Simulation summary

Task: estimate the MS2 result for Cd1 Cu2 Mg2 (space group I4/mmm) (remark: doubtful: it includes the strain energy of another functional's geometry).
Answer: E_f 0.22 eV atom⁻¹

Task: estimate the r2SCAN meta-GGA result for ordered W₁.₅Mo₀.₅AlC (space group P3m1).
Answer: mean atomic volume 13.2 Å³ per atom

Q: What does MACE-MPA-0 (machine-learned potential) give for Ba3 La4 O9 (space group R32)?
A: The mean atomic volume is 20.1 Å³ per atom.

Task: estimate the HSE06 hybrid DFT result for Nb2 W3 (space group R3̄m).
Answer: mean atomic volume 16.4 Å³ per atom

Task: estimate the DD-r2SCANH result for BiSeCl (space group P21/m).
Answer: calculated E_gap 1.84 eV

Task: estimate the r2SCAN meta-GGA result for Ga2 Pd1 Y1 Zn1 (space group I4̄m2).
Answer: theoretical density 7.343 g/cc, nearest-neighbor distance averaged over all atoms 2.613 Å, lattice parameter a 4.151 Å, lattice parameter c 10.50 Å and avg. NN distance at the Ga site (5 neighbors) 2.494 Å

Q: What does DFT (PBEsol) give for MgHfGeO5 (space group Cmc21)?
A: The transverse elastic wave velocity in the polycrystal is 3.313 km/s and the Debye temperature Θ_D from the average sound velocity is 482.0 K.

Task: estimate the SevenNet-l3i5 (machine-learned potential) result for C1 Hf4 N3 (space group Amm2).
Answer: K_0 240 GPa

Q: What does r2SCAN meta-GGA give for Al3 In1 N6 Sc2 (space group P3̄m1)?
A: The lattice parameter a is 3.051 Å, the lattice parameter c is 14.95 Å, the theoretical density is 5.093 g/cc, the nearest-neighbor distance averaged over all atoms is 2.123 Å, the shortest Sc–neighbor distance in the first coordination shell is 2.208 Å and the maximum first-shell Sc–neighbour separation r_max is 2.209 Å.

Experiment gives BeO (P63mc) a band gap of 10.4 eV.
Task: estimate the LMBJ result for wurtzite BeO (space group P63mc).
Answer: calculated E_gap 9.80 eV

Q: What does PET-OMat-S (machine-learned potential) give for Hf4 Mn1 (space group I4/m) (at the lattice parameters of Ta₄Mn)?
A: The lowest Γ-point phonon frequency excluding acoustic modes (imaginary reported as negative) is 40.65 cm^-1.

Q: What does HSE06 hybrid DFT give for Sb1 Si1 Te3 (space group P2₁/m) (remark: doubtful)?
A: The DOS near E_F (about ±0.2 eV) is 0.379 states/eV per atom.

Q: What does DFT (PBEsol) give for Ca1 O3 Pd1 (space group Cmcm) (remark: doubtful)?
A: The reciprocal of the direction-averaged inverse hole effective mass is 2.121 m₀.

Measurements on CsNO3 (P31) find a volume of 17.70 Å³/atom (diffraction).
Task: estimate the DFT (PBEsol) result for CsNO₃ (cesium nitrate) (space group Pmmn).
Answer: mean atomic volume 17.3 Å³ per atom

Q: What does DFT-LDA give for Ga4 O8 Sn1 (space group C2/m)?
A: The electron effective mass m* is 0.25 m₀.

Task: estimate the r2SCAN meta-GGA result for F6 K1 Li1 Pt1 (space group P312).
Answer: lowest Γ-point phonon frequency excluding acoustic modes (imaginary reported as negative) 89.36 cm^-1, average ε_∞ 2.143, static refractive index n(0) averaged over directions 1.464 and double refraction (n_e − n_o) -0.057

Q: What does PET-OMat-S (machine-learned potential) give for Ag1 Ca1 Ga1 La1 (space group F4̄3m)?
A: The lowest Γ-point phonon frequency excluding acoustic modes (imaginary reported as negative) is 74.38 cm^-1.

Q: What does HSE06 hybrid DFT give for ordered ZrTe₀.₇₅Se₀.₂₅ (space group C2)?
A: The Voigt–Reuss–Hill shear modulus is 63.69 GPa, the VRH Young's modulus is 160.6 GPa, the ν_VRH is 0.261, the polycrystalline P-wave velocity is 5.118 km/s, the transverse elastic wave velocity in the polycrystal is 2.912 km/s and the Debye temperature Θ_D from the average sound velocity is 339.6 K.

As measured, unstrained MnAlGe (P4/nmm) has a volume of 15.15 Å³/atom (diffraction).
Q: What does DFT (PBEsol) give for Cu2Sb-type MnAlGe (space group P4/nmm) (+2% biaxial strain in the (110) plane)?
A: The mean atomic volume is 14.8 Å³ per atom.

Q: What does SevenNet-0 (machine-learned potential) give for Au2 Sn1 Sr1 (space group R3̄m)?
A: The mean atomic volume is 26.2 Å³ per atom.

Task: estimate the HSE06 hybrid DFT result for Rb₂S (rubidium sulphide) (space group Fm3̄m) (at the lattice parameters of K₂S).
Answer: calculated E_gap 3.21 eV

Task: estimate the r2SCAN meta-GGA result for Al1 Rh1 W2 (space group I4/mmm).
Answer: product of resistivity and electron mean free path in the ab plane 7.515 10⁻¹⁶ Ω m² and c-axis resistivity–mean free path product 11.34 10⁻¹⁶ Ω m²

Task: estimate the HSE06 hybrid DFT result for Zn2STe (space group P3m1) (+3% uniaxial strain along [11-20]).
Answer: lattice parameter a 4.096 Å, lattice parameter c 13.31 Å, theoretical density 4.888 g/cc, nearest-neighbor distance averaged over all atoms 2.449 Å, shortest Te–neighbor distance in the first coordination shell 2.589 Å and maximum first-shell Te–neighbour separation r_max 2.656 Å

Task: estimate the r2SCAN meta-GGA result for Cu2 La1 Pt3 (space group Cmmm).
Answer: EPC constant λ 0.331 and mean free path l_e of conduction electrons at 300 K 9.653 nm

Task: estimate the DFT (PBEsol) result for As3 Ga1 Hf2 (space group P4̄m2).
Answer: mean atomic volume 18.0 Å³ per atom

Q: What does HSE06 hybrid DFT give for Cu1 K1 S1 (space group Cmcm)?
A: The highest zone-center phonon frequency of the computed cell is 307.7 cm^-1.

In the lab, Ga2Te3 (zinc-blende, F-43m) shows a Debye temperature of 245 K (polycrystal, from elastic constants, sound velocities).
Q: What does DFT (PBEsol) give for Ga₂Te₃ (digallium tritelluride) (space group Imm2)?
A: The Voigt–Reuss–Hill shear modulus is 17.65 GPa, the VRH Young's modulus is 43.68 GPa, the ν_VRH is 0.238, the polycrystalline P-wave velocity is 3.008 km/s, the transverse elastic wave velocity in the polycrystal is 1.765 km/s and the Debye temperature Θ_D from the average sound velocity is 186.2 K.

Task: estimate the r2SCAN meta-GGA result for BaAgAsO4 (space group Cmcm).
Answer: electron effective mass m* 0.38 m₀

Q: What does PET-OMAD-S (machine-learned potential) give for Mg1 O6 Pt3 (space group Cmmm)?
A: The mean atomic volume is 11.1 Å³ per atom.

Task: estimate the r2SCAN meta-GGA result for InAu2Sb (space group Pm) (+1.5% uniaxial strain along [010]).
Answer: lattice parameter a 4.102 Å, unit cell dimension b 3.987 Å, lattice parameter c 5.575 Å, theoretical density 11.79 g/cc, nearest-neighbor distance averaged over all atoms 2.803 Å and shortest Sb–neighbor distance in the first coordination shell 2.810 Å

Q: What does DFT (PBEsol) give for B2 Ba1 Mg1 O5 (space group C2) (under biaxial strain of -0.5% in the (100) plane)?
A: The strain energy is 0.213 meV atom⁻¹ and the average of the two in-plane principal stresses (tension taken as positive) is -0.531 GPa.

Q: What does DFT (PBEsol) give for Ag1 Hg2 Lu1 S2 Se2 (space group Cm)?
A: The Voigt–Reuss–Hill shear modulus is 9.71 GPa, the VRH Young's modulus is 26.39 GPa, the ν_VRH is 0.360, the polycrystalline P-wave velocity is 2.484 km/s, the transverse elastic wave velocity in the polycrystal is 1.163 km/s and the Debye temperature Θ_D from the average sound velocity is 131.2 K.